Calculated properties

Formula  Symmetry  Case  experiment  Theory  Net magnetic moment [μB per atom]
FeCoPd2  #47  (110) slab, film thickness 8.7 Å  -  DFT-LDA  1.4
Heusler MnRh2Ge  Fm-3m  -  saturation moment per atom = 1.07 μB (L21, spontaneous magnetisation at 4.2 or 5 K)  PW91  1.2
Co  Fm-3m  -  saturation moment per atom = 1.7 μB (fcc, bulk phase value)  GGA-PBEsol  1.6
FeAl2F9  #164  -  -  PBE+U  0.4
FeMo2  #164  (11-20) slab, film thickness 6.5 Å  -  PW91  0.8
VCrCl6  -  freestanding sheet  -  GGA-PBEsol  0.6
GeCrTe3  #148  -  saturation moment per atom = 0.6 μB (layered van der Waals honeycomb, single crystal, 2 K, isothermal magnetization)  r2SCAN+D3(BJ)  0.6
WMo2Si6  -  film with its surfaces parallel to the (001) planes, t_film ≈ 10 Å, surface ∥ parent {100}_tet, Ti replacing the outermost Mo  -  GGA-PBEsol  0.0
tetragonal Fe2As  P4/nmm  (100) surface, 9.2 Å film  -  r²SCAN  1.8
Co3Au  Pm-3m  (111) surface, 4.2 Å film  -  GGA-PBE  1.4
FeAlGaF9  #156  -  -  GGA-PBE  0.4
VCrO2Cl2  #25  -  -  r2SCAN+rVV10  0.8